Simulation summary

formula, symmetry, functional, result, expt.
BaScGa2, P4/mmm, r²SCAN, "spectral extent of optical hyperbolicity 0.00 eV; mean ε2 over 800–2500 nm (interband only, no Drude term) 16", -
Ta₂RuPt, C2/m, r²SCAN, ⟨q_Bader⟩(Ta) 1.24 e; ⟨q_Bader⟩(Ru) -0.97 e; ⟨q_Bader⟩(Pt) -1.51 e, -
YZnPS, R-3m, r2SCAN+rVV10, bulk modulus K 45 GPa, -
Y₂ScAg, Imm2, r²SCAN, "ħω_p (intraband, unscreened) 2.78 eV; lowest of the three principal unscreened plasma energies 2.32 eV; lowest plasmon frequency 11.84 eV; plasmonic quality factor −ε_1/ε_2 at 633 nm 0.01; solar energy absorption of an opaque layer 43 %; daylight transmittance of a 10 nm film 31 %", -
FeAl₂F₉, P-3m1, r2SCAN+U, electron DOS effective mass 22 mₑ; effective conduction band density of states (300 K) 2.6e+21 cm⁻³; separation between the lowest conduction band and the next one of the same spin 0.00 eV; effective mass of a hole (m*_h) 3.6 mₑ; density of states effective mass of holes 7.2 mₑ; VB effective density of states at 300 K 4.8e+20 cm⁻³, -
BaCuSi₂, Pmmn, r²SCAN, number of electrons in occupied 5p states per Ba atom 5.9; occupied Ba 5p band centre relative to E_F -13.91 eV; number of electrons in occupied 3d states per Cu atom 9.7; occupied Cu 3d band centre relative to E_F -4.30 eV; number of electrons in occupied 3p states per Si atom 3.3; occupied Si 3p band centre relative to E_F -3.57 eV, -
YCo₄Ga, F-43m, r²SCAN, lightness in the CIE L*a*b* color space 81; a* value -3; yellowness (b*) 4; CIELAB chroma 5, -
K₃Zn₂HF₆, I4/mmm, r2SCAN shifted to the HSE06 gap, direct absorption onset at α = 1 μm⁻¹ 6.45 eV; theoretical offset of the absorption onset above the band gap 1.33 eV; direct absorption onset at α = 10 μm⁻¹ 6.55 eV; α_dir(589 nm) 0.00 per μm; η_max of an ideal 0.5 μm thick solar cell (direct transitions only) 0.0 %, -
La₃Ru₂Sn₃, C2/m, r²SCAN, atomic volume 26.1 A^3/atom, -
La₂YMgFe, P4/mmm, r²SCAN, plasma energy 3.75 eV; rms electron group velocity at E_F 3.73 ×10⁵ m/s; λ × ρ_0 14.5 ×10⁻¹⁶ Ω m²; minimum plasma frequency 3.29 eV; largest principal value of ω_p 3.96 eV; electrical resistivity times electron mean free path (ρ·λ) for transport along the best axis 13.3 ×10⁻¹⁶ Ω m², -
defect chalcopyrite zinc indium telluride, -, r2SCAN+rVV10, ratio of bulk to shear moduli (K/G) 1.79; longitudinal speed of sound 3.11 km/s; S-wave velocity V_S 1.76 km/s; mean acoustic wave velocity 1.95 km/s; Debye temperature 181 K; minimal lattice thermal conductivity (k_min) 0.36 W/(m K), -
α-molybdenum(II) chloride, -, r2SCAN+U+rVV10, atomic volume 24.6 A^3/atom, volume = 24.79 Å³/atom (diffraction)
La₂AuGaAl₆, P4mm, r²SCAN, orbital-resolved DOS at E_F for La 5d (eV⁻¹ per La atom) 0.38; orbital-resolved DOS at E_F for La 4f (eV⁻¹ per La atom) 0.090; orbital-resolved DOS at E_F for Au 5d (eV⁻¹ per Au atom) 0.036; orbital-resolved DOS at E_F for Ga 4s (eV⁻¹ per Ga atom) 0.063; orbital-resolved DOS at E_F for Ga 4p (eV⁻¹ per Ga atom) 0.20; orbital-resolved DOS at E_F for Al 3p (eV⁻¹ per Al atom) 0.15, -
Hf₂NbAl, P4/mmm, r²SCAN, "ħω_p (intraband, unscreened) 3.77 eV; lowest of the three principal unscreened plasma energies 3.35 eV; lowest plasmon frequency 17.17 eV; plasmonic quality factor −ε_1/ε_2 at 633 nm 0.02; solar energy absorption of an opaque layer 41 %; daylight transmittance of a 10 nm film 21 %", -
Ag₃CuF₆, P2₁/c, r2SCAN+U, net magnetic moment μ 0.00 μB/atom, -
Rb2Mo3O9(SeO3), P63, r²SCAN, average Bader volume of Rb 28.2 Å3; average Bader volume of Mo 8.9 Å3; average Bader volume of Se 13.8 Å3; average Bader volume of O 15.1 Å3, -
Y₃Si₂O₆Cl₅, C2/m, r²SCAN, r²SCAN bandgap excluding SOC 5.15 eV, -
NaGa(SO₄)₂, C2/m, r2SCAN + SOC, electronic band gap at the r2SCAN+SOC level 5.31 eV, -
BaSr3Al8, P3m1, r²SCAN, atomic volume 24.3 A^3/atom, -
BaPdSi, P2₁/c, r²SCAN, "spectral extent of optical hyperbolicity 0.00 eV; mean ε2 over 800–2500 nm (interband only, no Drude term) 26", -
Mg₂Ag₃Zn, Cmmm, r²SCAN, size of the Zn NMR quadrupolar coupling C_Q 3.54 MHz; highest zero-field quadrupole resonance frequency of the Zn nuclei 1.06 MHz, -
MoPt₂Ge₃, Pmc2₁, r²SCAN, ⟨q_Bader⟩(Mo) 0.57 e; ⟨q_Bader⟩(Pt) -0.70 e; ⟨q_Bader⟩(Ge) 0.28 e, -
La₄GaSe₃, Pm-3m, r2SCAN+rVV10, "ε″ (interband, 3 eV) 5.2; ε″ (interband, 5 eV) 9.4", -
Y₃Mg₂C, Cmmm, r²SCAN, number of electrons in occupied 4d states per Y atom 2.1; occupied Y 4d band centre relative to E_F -1.45 eV; number of electrons in occupied 2p states per C atom 3.4; occupied C 2p band centre relative to E_F -1.98 eV, -